[PBEsol] Al4PAs3 [Pmm2], S substituting for P, under -2.4% of biaxial strain in the (001) plane, 1 in 4 (remark: doubtful): net spin moment of the cell = 0.122 μB, largest spin moment on one atom = 0.002 μB
[WC] Au, (111) face, 7.1 Å slab (remark: doubtful: it includes the strain energy of another functional's geometry): surface energy = 0.94 J/m2; vs observed: Au (fcc, Fm-3m): mean surface energy = 1.4 J/m² (solid surface tension)
[LDA] SnGeSiN4 [Imma], Al substituting for Ge, 1 in 4 (remark: doubtful: the moment doesn't fit the electron count, so bands are partly filled on this k-mesh): net spin moment of the cell = 0.686 μB, largest spin moment on one atom = 0.093 μB
[PBEsol] PbSi2Ge3 [Imm2], (010) surface, 18.4 Å film: work function = 4.67 eV
[PBE+D3(BJ)] Ga1 In1 Te2 [#187], Cl_Te (next to 3 Ga), site fraction 1/16: substitution energy = 0.04 eV
[PBEsol] Ge1 O4 Ti1 [#65]: lattice constant a = 6.403 Å, lattice constant b = 6.429 Å, lattice constant c = 2.894 Å
[PBEsol] MnP-type NiSi [#62], (100) face, 5.1 Å slab: work function = 4.96 eV; vs observed: NiSi (Pnma): work function = 4.84 eV (approximate value)
[PBE] Heusler LiAg₂In [#225], neutral V_In, 32-atom supercell: density of states within about 0.4 eV of the Fermi level = 0.291 states/eV per atom
[optB88-vdW] Cl4 Hf3 N4 Zr1 [#8]: calculated smallest direct gap = 2.461 eV
[PBE+D3(BJ)] TaWS4 [P-3m1], Nb substituting for Ta, 1 in 6: substitution energy = 0.00 eV
[PBEsol] Co1 Pd1 [#187], (112̄0) face, 9.3 Å slab: surface energy = 2.09 J/m2
[PBEsol] Ga1 N6 Sc4 Y1 [#10], C_N (site 2 of 4), site fraction 1/12: calculated gap between filled and empty levels = 0.000 eV
[PBE] NbW3S4Se4 [P3m1]: density of states within about 0.4 eV of the Fermi level = 0.200 states/eV per atom
[PBEsol] Ge3 Pd5 Pt1 [#38], (010) face, 17.3 Å slab: density of states within about 0.2 eV of the Fermi level = 0.265 states/eV per atom
[WC] CsSrBr3 [Pnma], (001) surface, 4.0 Å film: electron affinity = 1.40 eV
[HSE06] wurtzite CdS [P63mc]: calculated widest gap near the Fermi level = 2.218 eV, calculated gap between filled and empty levels = 2.218 eV; vs observed: band gap = 2.42 eV (wurtzite, at Γ)
[LDA] Al2 As1 Bi1 [#160]: lattice constant a = 4.215 Å, lattice constant c = 20.76 Å, density = 5.269 g/cm³, mean distance to the nearest neighbour = 2.522 Å, shortest distance between two atoms = 2.453 Å
[PBEsol] Co1 Mn1 Ti2 [#225], neutral V_Ti, 32-atom supercell: density of states within about 0.4 eV of the Fermi level = 0.675 states/eV per atom
[r²SCAN] D019 ZrNi₃ [#194], Al_Ni, site fraction 1/18: density of states within about 0.4 eV of the Fermi level = 0.462 states/eV per atom
[PET-OMAD-S (machine-learned potential)] Cu2BiSbS4 [Pmn21]: bulk modulus = 57 GPa
[PBEsol] Co3 Pd1 Si4 [#146], neutral Co_Pd, 32-atom simulation cell, with respect to the elemental phases: defect formation energy = -1.01 eV
[PW91] ZrTeSe, sheet (remark: doubtful: it includes the strain energy of another functional's geometry): energy of formation = -1.14 eV/atom
[r²SCAN] Ni2 Sc2 Sn1 [#127], (100) face, 3.5 Å slab (remark: doubtful: it includes the strain energy of another functional's geometry): surface energy = 1.56 J/m2
[rev-vdW-DF2] CdCl2-type NiCl₂: volume = 19.4 Å³/atom; vs observed: volume = 20.31 Å³/atom (diffraction)
[HSE06] Ge1 N4 Si2 [#11], (010) face, 7.4 Å slab: electron affinity = 4.35 eV
[r²SCAN] Sc2InN3 [P-3m1], (10-10) surface, 8.5 Å film: calculated band gap = 0.40 eV
[PBE] Al1 Co2 Ta1 [#123], (110) face, 5.9 Å slab: density of states within about 0.2 eV of the Fermi level = 0.765 states/eV per atom
[rev-vdW-DF2] Cu2 O1 [#224], neutral V_O, Cu-rich limit, 24-atom supercell (remark: doubtful: it includes the strain energy of another functional's geometry): defect formation energy = 1.16 eV
[MACE-MPA-0 (machine-learned potential)] Ca1 Sn1 Sr1 [#62]: energy of formation = -0.68 eV/atom
[HSE06@PBE] cristobalite-type GeO₂ [#92], (001) face, 10.8 Å slab: electron affinity = 5.34 eV
[WC] Pd1 S6 Ta2 [#12], 2D sheet, thickness of 2 layers: work function = 5.65 eV
[PBEsol] Ce1 Ir9 La2 [#160]: energy of mixing from LaIr3 and CeIr3 in the R-3m structure = 2.695 meV/atom